We ran HSE06 on monoclinic magnesium germanium nitride in P21/c, No. 14 ((010)-plane biaxial strain: -1%) and found that its theoretical band gap is 3.8 eV. When MgGeN2 (Pna21) is measured, the band gap is 4.28 eV (film, optical transmittance).
When triclinic NaV4Mn3O12 in P-1, No. 2 is calculated with r2SCAN, the net magnetic moment is 0.9 μB per atom.
When orthorhombic copper monoxide in Cmce, No. 64 is calculated with r2SCAN+rVV10, the formation energy is -0.7 eV per atom. Measurements on CuO (monoclinic, C2/c) find a formation enthalpy of -157.3 kJ/mol.
When Ti4CoSb2 in I4/mcm is calculated with PBE, the net magnetic moment is 0.0 μB per atom.
When tetragonal EuNi9Ge4 in I4/mcm, No. 140 is calculated with PBE+U, the formation energy is -0.4 eV per atom.
When HfFe4Al8 in I4/mmm is calculated with PBE, the largest spin moment on one atom is 1.320 μB.
We ran PET-OMAD-S (machine-learned potential) on monoclinic ordered Mg0.25Cd0.5Zn0.25Te in Cm, No. 8 ((001)-plane biaxial strain: -2%) and found that its energy relative to the unstrained cell is 4.318 meV/atom and its mean in-plane stress, positive in tension is -1.070 GPa.
We ran r2SCAN on a sheet of Zr2S3Se (-0.8% biaxial strain in its plane) and found that its mean distance to the nearest neighbour is 2.557 Å, its height between the outermost atoms is 3.254 Å, its shortest distance from Se to its first shell of neighbours is 2.661 Å and its longest distance from Se to its first shell of neighbours is 2.741 Å.
When tetragonal ordered Sn0.2Si0.8C in I-4m2, No. 119 (+1.5% (100) biaxial strain, out-of-plane dimension fixed) is calculated with PBE, the mean distance to the nearest neighbour is 1.949 Å, the shortest distance from Sn to its first shell of neighbours is 2.154 Å and the longest distance from Sn to its first shell of neighbours is 2.160 Å.
When trigonal B2NP in P-3m1, No. 164 is calculated with rVV10, the lattice constant a is 2.637 Å, the lattice constant c is 14.57 Å, the density is 2.521 g/cm³ and the mean distance to the nearest neighbour is 1.665 Å.
We ran LDA on orthorhombic TiIrSi4 in Amm2, No. 38 and found that its density of states within about 0.2 eV of the Fermi level is 0.465 states/eV per atom.
We ran r2SCAN on Ga4AsPSb2 in Pm (remark: doubtful: the gap is so narrow that the bands may be inverted) and found that its hole mass (harmonic mean over directions) is 0.249 m_e.
When monoclinic Hf2TiCN2 in Pm, No. 6 is calculated with PET-MAD-S 1.6 (machine-learned potential), the formation energy is -1.7 eV per atom.
When monoclinic HfCoNi2Si4 in Pm, No. 6 is calculated with PBEsol, the density of states within about 0.2 eV of the Fermi level is 0.457 states/eV per atom.
We ran MACE-MPA-0 (machine-learned potential) on tetragonal NaLaPb2O6 in P4/mmm, No. 123 and found that its lowest optical phonon at the zone centre (negative if imaginary) is -123.9 cm⁻¹.
When SrMgCuAs2 in P3m1 is calculated with PBEsol, the density of states within about 0.2 eV of the Fermi level is 0.461 states/eV per atom.
When Ti2MoFe in P2/m (-2% uniaxial strain along [001]) is calculated with EAM (force field) (remark: doubtful: it relaxed to a cell whose proportions differ from the given one's by over 8%), the energy relative to the unstrained cell is 2.689 meV/atom and the uniaxial stress, positive in tension is -2.857 GPa.
When orthorhombic Sc2In3AlN6 in Fmmm, No. 69 (Fmmm ordering, 50% unlike pairs) is calculated with r2SCAN, the density is 6.491 g/cm³, the mean distance to the nearest neighbour is 2.211 Å, the lattice constant a is 6.406 Å, the lattice constant b is 9.058 Å and the lattice constant c is 19.23 Å.
We ran PBEsol on orthorhombic PbSnTe2 in Pmm2, No. 25 and found that its shear modulus (Hill average) is 27.79 GPa, its Young's modulus (Hill average) is 68.64 GPa, its Poisson's ratio (Hill average) is 0.235, its longitudinal speed of sound in a polycrystal is 3.277 km/s, its transverse speed of sound in a polycrystal is 1.929 km/s and its elastic Debye temperature is 199.9 K. As measured, Pb0.50Sn0.50Te (alloy, NaCl type, Fm-3m) has a Debye temperature of 181.7 K (6.8e+19 carriers per cm³, from elastic constants).
We ran PBE on hexagonal SrPtSb in P-6m2, No. 187 and found that its density of states within about 0.2 eV of the Fermi level is 0.487 states/eV per atom and its mean Fermi velocity is 6.123 10⁵ m/s.
We ran TPSS on hexagonal MgCuO2 in P-6m2, No. 187 (remark: doubtful: it includes the strain energy of another functional's geometry) and found that its energy relative to the Pm structure is -136.0 meV/atom.
When HfPtS4 in P2/m (+1.5% uniaxial strain along [100]) is calculated with HSE06@PBE, the theoretical band gap is 1.3 eV.
We ran PBE+U on orthorhombic Eu2CoC4 in Ibam, No. 72 and found that its largest spin moment on one atom is 6.680 μB.
When Al2TaNbN4O2 in P1 (+2% biaxial strain in the (001) plane) is calculated with HSE06@PBE, the theoretical smallest direct gap is 4.287 eV.